## TlLaGeCl$_{6}$ in P3, #143
r²SCAN+rVV10 results
volume: 26 Å³/atom

## Zr$_{3}$CuAl$_{5}$ in P-3m1, #164
DFT (r2SCAN) results
solar absorption efficiency of a flat surface: 45 %
plasmonic quality factor −ε$_{1}$/ε$_{2}$ at 300 nm: 0.00
300 nm reflectivity: 45 %
light transmittance τ$_{v}$ of a layer of thickness 10 nm under daylight illumination: 20 %
reflectance difference between polarizations at 300 nm: 1 points
second-largest principal plasma energy ħω_p as a fraction of the largest: 1

## Cu$_{3}$AuB$_{4}$Se$_{8}$ in P-4, #81
r²SCAN+rVV10 results
mass per unit volume: 6.39 g/cm^3
formation energy ΔE$_{cp}$ relative to the most competing phases: 89 meV per atom
atomisation energy per atom: 4.06 eV atom⁻¹

## LiMoCrAl$_{5}$ in P4/mmm, #123
DFT (r2SCAN) results
mass per unit volume: 4.09 g/cm^3
atomisation energy per atom: 3.78 eV atom⁻¹
electronic DOS g(E$_{F}$): 0.296 per eV per atom

## LiMgVO$_{4}$ in Cmcm, #63, temperature: 300
DFT (r2SCAN) results
largest eigenvalue of κ$_{lat}$ (r2SCAN, phonon BTE, T = 300 K): 8.99 W m⁻¹ K⁻¹
isotopically pure average lattice thermal conductivity at 300 K (r2SCAN, BTE): 8.43 W m⁻¹ K⁻¹
r2SCAN BTE 4ph share of heat-carrying phonon scattering at T = 300 K: 7 %
cutoff MFP giving half of the total lattice thermal conductivity at 300 K by the BTE with the r2SCAN meta-GGA: 22.6 nm

## CaGaAl in P-6m2, #187, wavelength: 300, thickness: 10
PBEsol, for the best-conducting or the mean polarisation results
ħω_p of the lowest plasmon (most conductive polarisation or polarisation average): 13.14 eV

## SbAsP in P-3m1, #164
DFT (r2SCAN) results
volume: 26 Å³/atom

## Li$_{2}$Ag$_{3}$H in P-3m1, #164
optB86b-vdW results
E$_{f}$: -0.2 eV atom⁻¹

## SrCoP in P6$_{3}$/mmc, #194, ISPIN = 1
DFT (r2SCAN) results
E$_{f}$: -0.7 eV atom⁻¹

## BBO in Pbcn, #60
DFT (r2SCAN) results
E$_{f}$: -2.9 eV atom⁻¹

## Ti$_{2}$O$_{3}$(C$_{2}$O$_{4}$) in C2/m, #12
r²SCAN+rVV10 results
E$_{f}$: -2.3 eV atom⁻¹

## Rb$_{3}$IF$_{2}$ in P-3m1, #164
r²SCAN+rVV10 results
magnetic moment per atom: 0.0 μB/atom

## calcium tungstate in P2/c, #13
a learned potential, at 300 K with vibrations, on a structure that the potential relaxed and DFT didn't results
MLIP atomic volume at 300 K with phonon contributions: 12.76 Å³/atom
experiment: CaWO4 (I41/a): volume = 13.03 Å³/atom (diffraction)

## SrGe$_{2}$As$_{2}$ in R-3m, #166
vdW-DF3-opt2 results
E$_{f}$: -0.5 eV atom⁻¹

## Li4AgH3 in R-3m
vdW-DF3-opt2 results
mass per unit volume: 2.86 g/cm^3
formation energy ΔE$_{cp}$ relative to the most competing phases: 36 meV per atom
electronic DOS g(E$_{F}$): 0.10 per eV per atom

## potassium dimolybdate in P-1, #2
DFT (r2SCAN) results
E$_{f}$: -2.2 eV atom⁻¹